1. rhombohedral PdCu in R-3m: rMS-RPBEl cell volume per atom 13 Å^3/atom; vs experimental value: PdCu (Pm-3m): volume 13.34 Å³/atom (diffraction)
2. Ir2PdGa3 in P4/mmm, +3% shear strain between [100] and [001]: DFT-PBEsol density of electronic states g(E) within roughly 0.2 eV on either side of the Fermi level 0.243 states/eV per atom, energy difference ΔE with respect to the unstrained lattice 1.842 meV atom⁻¹, shear stress 1.574 GPa
3. hexagonal ScPt<sub>2</sub>Zn<sub>3</sub> in P6/mmm: HSEsol calculated energy gap 0.0 eV
4. triclinic Ag<sub>2</sub>HgBr<sub>2</sub>I<sub>2</sub> in P1: GFN1-xTB (tight binding) calculated energy gap 3.1 eV
5. NiCuAl2 in Fm-3m: HSE12s (remark: without LO-TO splitting) ω<sub>max</sub>(Γ) 312 cm⁻¹
6. TaVGe2Si2 in C2/m: r²SCAN+SOC E<sub>form</sub> -0.2 eV/atom
7. monoclinic bismuth selenide in P2<sub>1</sub>/m, (100)-plane biaxial strain: -1.5%: DFT-PBEsol frequency of the lowest Γ-point optical mode (negative values denote imaginary frequencies) 36.69 cm⁻¹
8. cubic Mo<sub>6</sub>RhAg in Pm-3: BEEF-vdW E<sub>form</sub> 0.2 eV/atom
9. ZrWO4 in Pc: PET-MAD-S 1.6 (machine-learned potential) shear modulus (VRH average) 81.66 GPa, isotropic Young's modulus in the Voigt–Reuss–Hill (VRH) scheme 216.7 GPa, highest Γ-point phonon frequency of the simulation cell 670.8 cm⁻¹, Poisson's ratio (Voigt–Reuss–Hill average) 0.327, polycrystalline P-wave velocity 6.118 km/s, polycrystalline transverse sound velocity 3.101 km/s
10. monoclinic AgHg<sub>2</sub>InSeS<sub>3</sub> in Cm: MACE-MPA-0+D3(BJ) (machine-learned potential) bulk elastic modulus 52 GPa
11. cubic NaAgSe in F-43m: DFT-HSE06 calculated direct band gap 1.075 eV
12. orthorhombic LuScTe<sub>2</sub>BrCl in Pmm2: TASK calculated direct band gap 1.644 eV
13. cubic LiAg<sub>3</sub>TiSe<sub>4</sub> in P-43m: DFT-PBEsol m<sub>e</sub>* 1.53 m0
14. trigonal SrMgO<sub>2</sub> in P3<sub>1</sub>21, at the lattice parameters of BaMgO<sub>2</sub>: DFT-r2SCAN static dielectric constant κ 15
15. rhombohedral InAlPSb in R3m, at the lattice parameters of InGaPSb: DFT-r2SCAN calculated energy gap 0.0 eV
16. InAl3P2Sb2 in R3m, +1.5% biaxial strain in the (0001) plane, other dimensions held: DFT-HSE06 calculated direct band gap 1.067 eV, energy difference ΔE with respect to the unstrained lattice 5.613 meV atom⁻¹, average in-plane normal stress (+ tensile, − compressive) 2.230 GPa